## HfNbCS (space group P-6m2)
PET-MAD-S 1.6 (machine-learned potential) results
cell volume per atom: 14.4 Å^3/atom

## Zn₂Cd₃STe₄ (space group Cm), -2.4% isotropic strain within the (010) plane
Stillinger-Weber (force field) results
ΔE vs. the undeformed cell: 10.04 meV atom⁻¹
average in-plane stress (tensile positive): -2.323 GPa

## zircon-type BVO
PBEsol+U results
cell volume per atom: 14.5 Å^3/atom
observed: volume = 14.63 Å³/atom (diffraction)

## Al₂ZnSeTe₃ (space group P1), -0.75% strain applied along the [001] axis
TASK results
computed bandgap energy: 2.90 eV

## B₂NP (space group I4̄2d), -2% strain applied along the [100] axis
r2SCAN results
remark: without LO-TO splitting
top zone-centre optical mode: 948 cm-1

## AlScSr₂O₆ (space group Fm3̄m), at the lattice parameters of Sr₂TiAlO₆
TM results
computed bandgap energy: 0.00 eV

## PtPd₃Ba₄Te₄ (space group C2)
SevenNet-l3i5 (machine-learned potential) results
bulk elastic modulus: 58 GPa

## Nb₂BP (space group P6₃/mmc)
r2SCAN results
cell volume per atom: 14.2 Å^3/atom

## FeMn₂Ta₃ (space group P4/mmm)
PBEsol results
C13: 163.6 GPa
C33: 433.4 GPa
C44: 81.86 GPa
largest on-site spin moment: 0.845 μB
Poisson's ratio (Hill): 0.323
longitudinal wave speed c_L in a polycrystal: 5.243 km/s

## Pd₂Ti (space group Immm)
PBEsol results
D(E) averaged from about 0.2 eV below to about 0.2 eV above E_F: 0.578 states/eV per atom
Fermi velocity averaged over the Fermi surface: 3.750 10⁵ m/s
polycrystalline shear modulus in the Voigt-Reuss-Hill approximation: 50.25 GPa
E_Hill: 138.2 GPa
Poisson's ratio (Hill): 0.375
longitudinal wave speed c_L in a polycrystal: 5.079 km/s

## GaIn₃Se₃S (space group Cm), +1.5% strain applied along the [001] axis
SevenNet-0+D3(BJ) (machine-learned potential) results
remark: without LO-TO splitting
top zone-centre optical mode: 265 cm-1

## Pb₄SrSe₂S₃ (space group Immm)
evGW0@PBEsol results
computed lowest direct bandgap: 1.371 eV